Simulation summary

* K2Mg2SbAs (C2/c), Te substituting for As, 1 in 4: PBEsol calculated largest energy gap near the Fermi level 1.199 eV, calculated energy separation between the highest filled and lowest empty states 0.000 eV
* ZnI2, Br substituting for I in a sheet, 1 in 24: HSE06 calculated largest energy gap near the Fermi level 3.880 eV, calculated energy separation between the highest filled and lowest empty states 3.880 eV
* LaTiNO2 (I212121), zirconium on the lanthanum site (Zr_{La}), on 1 of 6 sublattice sites: PBEsol calculated largest energy gap near the Fermi level 1.574 eV, calculated energy separation between the highest filled and lowest empty states 0.000 eV
* Hf3ZrO8 (P1), neutral Hf vacancy (site 1 of 3), 24-atom cell: PBE calculated largest energy gap near the Fermi level 3.726 eV, calculated energy separation between the highest filled and lowest empty states 0.000 eV
* Hf3ZrS8 (C2/m): HSE06 calculated largest energy gap near the Fermi level 1.533 eV, calculated energy separation between the highest filled and lowest empty states 1.533 eV
* Ti6Si6C11As (P3m1), middle dopant–dopant configuration: PBE calculated largest energy gap near the Fermi level 0.614 eV, calculated energy separation between the highest filled and lowest empty states 0.064 eV
* Mg3Zn3S5Se (P3m1), phosphorus on the sulfur site (P_{S}) (site 4 of 5), 20% P substitution: HSE03 calculated largest energy gap near the Fermi level 1.729 eV, calculated energy separation between the highest filled and lowest empty states 0.000 eV
* Li5GaN2Te (P4/mmm), As substituting for Te, 1 in 4: PBE calculated largest energy gap near the Fermi level 0.383 eV, calculated energy separation between the highest filled and lowest empty states 0.000 eV
* cubic perovskite barium zirconate, hafnium on the zirconium site (Hf_{Zr}), on 1 of 8 sublattice sites: HSE06 calculated largest energy gap near the Fermi level 4.580 eV, calculated energy separation between the highest filled and lowest empty states 4.580 eV; vs experiment: undoped BaZrO3 (cubic perovskite, Pm-3m): band gap 5.3 eV
* zinc tungstate (ZnWO4) (P2/c), nitrogen on the oxygen site (N_{O}) (3-fold site), 12.5% N substitution: B3LYP (remark: doubtful) calculated largest energy gap near the Fermi level 2.326 eV
* ordered Zn2Ge0.5Si0.5O4 (I-4), neutral native zinc interstitial (Zn_{i}), 28-atom host supercell: HSE06 calculated largest energy gap near the Fermi level 2.692 eV, calculated energy separation between the highest filled and lowest empty states 2.692 eV
* La2Pt2O7 (Fd-3m), bismuth on the lanthanum site (Bi_{La}), on 1 of 8 sublattice sites: HSE06@PBE calculated largest energy gap near the Fermi level 2.099 eV, calculated energy separation between the highest filled and lowest empty states 2.099 eV
* Zn4SSeTe2 (Amm2), Cu substituting for Zn (next to 2 Se and 2 Te), 6.25% Cu: PBE calculated largest energy gap near the Fermi level 0.615 eV, calculated energy separation between the highest filled and lowest empty states 0.000 eV
* cubic rubidium hexabromotellurate: HSE06@PBE calculated largest energy gap near the Fermi level 2.663 eV, calculated energy separation between the highest filled and lowest empty states 2.663 eV; vs experiment: optical gap 2.07 eV (powder, UV-visible absorption edge)
* ordered Ge0.5Si2.5N4 (Pm), neutral nitrogen monovacancy (V_{N}) (site 8 of 8), 28-atom host supercell: PBEsol (remark: doubtful) calculated largest energy gap near the Fermi level 1.342 eV
* C4Si (R-3m), neutral carbon monovacancy (V_{C}) (site 4 of 4), 70-atom host supercell: r2SCAN (remark: doubtful: the moment doesn't fit the electron count, so bands are partly filled on this k-mesh) calculated largest energy gap near the Fermi level 0.536 eV, calculated energy separation between the highest filled and lowest empty states 0.000 eV